Simulation summary

[GGA-PBEsol] monoclinic CaZn₂H₃O₃F₃ (Cm): energy of formation = -2.01 eV per atom
[r2SCAN meta-GGA] Sc2CuAuC (P4/mmm), at 4 GPa (remark: without LO-TO splitting): top optical phonon = 736 cm⁻¹
[HISS+SOC] monoclinic Sn₂TiS₆ (C2/m), on the lattice of Sn2TiSe6: theoretical band gap = 1.03 eV
[Hartree-Fock+SOC] monoclinic Ca₂InSbO₆ (C2/m): lowest optical phonon at the zone centre (negative if imaginary) = 90.79 cm⁻¹
[r2SCAN meta-GGA] hexagonal HfScB₄ (P6/mmm), 2 + 2 superlattice: density of states within about 0.4 eV of the Fermi level = 0.189 states/eV per atom
[HSE06 hybrid DFT] Ti2WAl5 (Pmmm): energy of formation = -0.34 eV per atom
[GGA-PBEsol] monoclinic ordered Ge₂.₅Sn₁.₅C₃ (Cm): lowest optical phonon at the zone centre (negative if imaginary) = 34.77 cm⁻¹
[GW (G0W0 from HSE06)] orthorhombic ordered In₀.₇₅Al₀.₂₅As (Pmm2): theoretical band gap = 1.00 eV
[r2SCAN meta-GGA] orthorhombic HgPbSe₂ (Pmc2₁): volume = 33.5 Å³ per atom
[r2SCAN meta-GGA] In2Al2PSb2As (C2), on the lattice of Ga2Al2PSb2As (remark: without LO-TO splitting): top optical phonon = 454 cm⁻¹
[GGA-PBEsol] MoAg2Cu (I4/mmm), on the lattice of MoRh2Cu: resistivity times mean free path, ρλ (in the basal plane) = 12.15 10⁻¹⁶ Ω m², resistivity times mean free path, ρλ (along c) = 12.44 10⁻¹⁶ Ω m²
[r2SCAN meta-GGA] cubic AgSnSb (F4̄3m): lattice constant a = 6.809 Å, density = 7.329 g/cm³, mean distance to the nearest neighbour = 2.948 Å, shortest distance from Sb to its first shell of neighbours = 2.948 Å, longest distance from Sb to its first shell of neighbours = 2.948 Å
[HSE03] geikielite (MgTiO₃) (R3̄): theoretical band gap = 5.05 eV [experiment: band gap = 3.7 eV (298 K)]
[r2SCAN meta-GGA] orthorhombic Ba₄BiCl₅ (Immm): density = 4.014 g/cm³, mean distance to the nearest neighbour = 3.192 Å, lattice constant a = 4.953 Å, lattice constant b = 8.830 Å, lattice constant c = 17.70 Å, mean distance from the Bi site to its 6 nearest neighbours = 3.423 Å
[r2SCAN+rVV10] orthorhombic Ti₃Ta₂NbV₃Ru₃ (Cmm2): density of states within about 0.4 eV of the Fermi level = 0.902 states/eV per atom
[PBEsol+D3(BJ)] rhombohedral SrHg₂As₂ (R3̄m): theoretical band gap = 0.00 eV
[HSEsol] Ba2SnPbO6 (C2/m): volume = 14.4 Å³ per atom
[HSE06 hybrid DFT] hexagonal TiB₂: volume = 8.4 Å³ per atom [experiment: volume = 8.59 Å³/atom (diffraction)]
[r2SCAN meta-GGA] Zn8SeTe7 (P-4m2): energy of formation = -0.59 eV per atom
[PBE0] rhombohedral AgAsSe₂ (R3m), on the lattice of NaAsSe2: theoretical band gap = 1.15 eV [experiment: unstrained AgAsSe2 (rocksalt (B1), Fm-3m): band gap = 0.9 eV]
[revTPSS] W3MoC4 (Cmm2): volume = 10.3 Å³ per atom
[r2SCAN+rVV10] cubic BaPbMo₂O₆ (Fm3̄m): density of states within about 0.4 eV of the Fermi level = 0.394 states/eV per atom
[GGA-PBEsol] Al4BAs5 (R3m): lowest optical phonon at the zone centre (negative if imaginary) = 49.32 cm⁻¹
[M06-SX] orthorhombic NaS (Immm): theoretical band gap = 2.43 eV